Calculated properties

Within PBEsol, I6 Na2 Ru1 (R-3) (remark: doubtful: it includes the strain energy of another functional's geometry) is found to have a formation enthalpy of -0.73 eV/atom.
Nb2Ru5Ir (Amm2) was studied in HSEsol, where its V/N equals 14.1 Å³ per atom.
Within N12-SX, cristobalite-type AlPO4 (I-4) (+1.5% uniaxial strain along [100]) is found to have a V/N of 17.1 Å³ per atom. Experimentally, unstrained AlPO4 (P3121) has a volume of 12.89 Å³/atom (diffraction).
C2 Fe1 N2 S2 (P-1) was studied in r2SCAN+rVV10 (remark: doubtful), where its computed band gap E_g equals 0.78 eV. In experiments on C2 Fe1 N2 S2 (C2/m), the band gap is 3.2 eV (powder, diffuse reflectance).
Li1 Na1 O4 Si1 Sr1 (I-4) (-3% biaxial strain in (001), no Poisson relaxation) was studied in vdW-DF2, where its computed minimum vertical band gap equals 5.101 eV.
Ba2Ni3 (P-3m1) was studied in LDA, where its mean density of states in a window of roughly ±0.4 eV centred on E_F equals 1.054 states/eV per atom.
Sr2YFeO6 (Fm-3m) was studied in vdW-DF-cx (remark: not the ground state; doubtful: it includes the strain energy of another functional's geometry), where its formation enthalpy equals -2.80 eV/atom.
Within HSE06, In2 Rh1 (P4/mmm) is found to have a bulk modulus B_0 of 109 GPa.
ordered K0.25Rb0.75IBr0.5Cl0.5 (P1) was studied in r²SCAN (remark: doubtful), where its orientationally averaged effective hole mass (harmonic average) equals 2.294 mₑ.
Na2CdGeTe2Se2 (C2) was studied in PBEsol, where its computed band gap E_g equals 0.59 eV.
Within PBEsol, ZnCdHgAsI3 (Pm) is found to have an orientationally averaged effective hole mass (harmonic average) of 0.273 mₑ, a Voigt–Reuss–Hill shear modulus of 7.63 GPa, a VRH Young's modulus of 19.99 GPa, a Γ-point frequency of the computational cell's topmost phonon branch of 251.3 1/cm, an E_mix (ref. Cd2HgAsI3 and Zn2HgAsI3, both Pm) of -1.546 meV/atom and a Poisson's ratio (Voigt–Reuss–Hill average) of 0.310.
Within r2SCAN+SOC, MgHg2Pb2S5 (Imm2) is found to have a V/N of 28.5 Å³ per atom.
ordered ReSTe0.75Se0.25 (R3m) was studied in r²SCAN, where its Γ-point frequency of the computational cell's topmost phonon branch equals 458.1 1/cm and its E_mix (ref. ReSTe and ReSSe, both F-43m) equals 10.42 meV/atom.
Within r2SCAN+rVV10, Cd6 S1 Te5 (C222) is found to have an orientationally averaged effective hole mass (harmonic average) of 0.221 mₑ.
ordered Cs2S0.5Se0.5 (P4/mmm) was studied in GW (G₀W₀@PBEsol), where its computed minimum vertical band gap equals 3.136 eV.
Within PBEsol, Sc3PS2 (Immm) is found to have a Debye characteristic temperature from elastic data of 540.5 K.
Bi1 Ca2 Na1 O1 (P4/mmm) was studied in r²SCAN, where its effective mass of electrons equals 0.18 mₑ.
Cs3WO3F3 (R3) was studied in r²SCAN, where its static ε_r equals 8.4.
Ba5 In1 (P4/mmm) (+2.4% biaxial strain in (100), no Poisson relaxation) was studied in PBEsol, where its mean density of states in a window of roughly ±0.2 eV centred on E_F equals 1.505 states/eV per atom, its energy relative to the unstrained structure equals 4.777 meV/atom and its mean in-plane stress (negative in compression) equals 0.608 GPa.
Within r²SCAN, C54-TiSi2 (uniaxially strained by +2.4% along [100]) (remark: without LO-TO splitting) is found to have a highest phonon wavenumber at q = 0 (without LO–TO splitting) of 433 1/cm.
La1 Pt3 (Pm-3m) (fixed LaSn3 cell) was studied in r²SCAN, where its mean nearest-neighbour distance equals 3.393 Å and its Pt-site bond length averaged over the 12 nearest neighbours equals 3.393 Å.
Within r²SCAN, La1 Lu3 O6 (Pmn21) (+2% biaxial strain in (100), no Poisson relaxation) is found to have a lowest ω_opt(Γ) (< 0 if imaginary) of 39.00 1/cm, an average high-frequency dielectric constant of 4.519 and a zero-frequency electronic refractive index (directional average) of 2.126.
Within vdW-DF-cx, La2Ag3AuSi4 (C222) (at 1.5 GPa) is found to have a mean density of states in a window of roughly ±0.2 eV centred on E_F of 0.254 states/eV per atom.
Lu2 Pd1 Pt1 (Fm-3m) was studied in HSE06 (remark: doubtful), where its ⟨v_F⟩ equals 9.151 10⁵ m/s.